{"compound": "NbWTi₂O₈", "space_group": "Pm", "system": "-0.5% biaxial strain parallel to (001)", "method": "LDA", "cell volume per atom [Å³/atom]": 10.6}
{"compound": "LaYAl₂S₆", "space_group": "R32", "system": "+2.4% biaxial strain parallel to (0001)", "method": "PBEsol", "cell volume per atom [Å³/atom]": 19.9}
{"compound": "Mg₅Cd₂O₇", "space_group": "R3̄m", "method": "MACE-MPA-0 (machine-learned potential)", "cell volume per atom [Å³/atom]": 10.7}
{"compound": "Mo₃VS₇Se", "space_group": "Cm", "method": "GFN1-xTB (tight binding)", "remark": "doubtful: it relaxed to a cell whose proportions differ from the given one's by over 8%", "cell volume per atom [Å³/atom]": 17.3}
{"compound": "alpha-ZrNCl", "space_group": "Pmmn", "experiment": "ZrNCl (R-3m): volume = 17.29 Å³/atom (diffraction)", "method": "CHGNet 0.3.0+D3(BJ) (machine-learned potential)", "cell volume per atom [Å³/atom]": 19.8}
{"compound": "HfTiC₂", "space_group": "C2/m", "system": "+2.4% biaxial strain parallel to (100)", "method": "r2SCAN", "cell volume per atom [Å³/atom]": 11.8}
{"compound": "HfZr₃O₈", "space_group": "Amm2", "method": "PET-OMat-S (machine-learned potential)", "cell volume per atom [Å³/atom]": 11.5}
{"compound": "La₃Si₂N₃O₄", "space_group": "I4̄m2", "method": "PBEsol", "cell volume per atom [Å³/atom]": 11.6}
{"compound": "monoclinic Se", "space_group": "P2₁/c", "system": "-1% biaxial strain parallel to (001)", "experiment": "unstrained Se (P21/c): volume = 30.13 Å³/atom (diffraction)", "method": "r2SCAN+D3(BJ)", "cell volume per atom [Å³/atom]": 30.1}
{"compound": "Mg6CdZnO8", "space_group": "P4/mmm", "system": "-1% uniaxial strain along [001]", "method": "PBEsol", "cell volume per atom [Å³/atom]": 10.0}
{"compound": "cubic LaAlO₃", "system": "P = 2 GPa", "experiment": "LaAlO3 (Pm-3m) at ambient pressure: volume = 11.11 Å³/atom (diffraction)", "method": "PBEsol", "cell volume per atom [Å³/atom]": 10.6}
{"compound": "Mg₂SnS₄", "space_group": "Pnma", "method": "MACE-MPA-0 (machine-learned potential)", "cell volume per atom [Å³/atom]": 22.2}
{"compound": "RhPd", "space_group": "R3̄m", "method": "PBEsol", "cell volume per atom [Å³/atom]": 14.1}
{"compound": "AuGaSeTe", "space_group": "R3m", "method": "r2SCAN+D3(BJ)", "cell volume per atom [Å³/atom]": 25.3}
{"compound": "In₅As₄Sb", "space_group": "R3m", "method": "PBE", "cell volume per atom [Å³/atom]": 31.0}
{"compound": "Al₂AsP", "space_group": "R3m", "method": "PET-OMat-S (machine-learned potential)", "cell volume per atom [Å³/atom]": 22.2}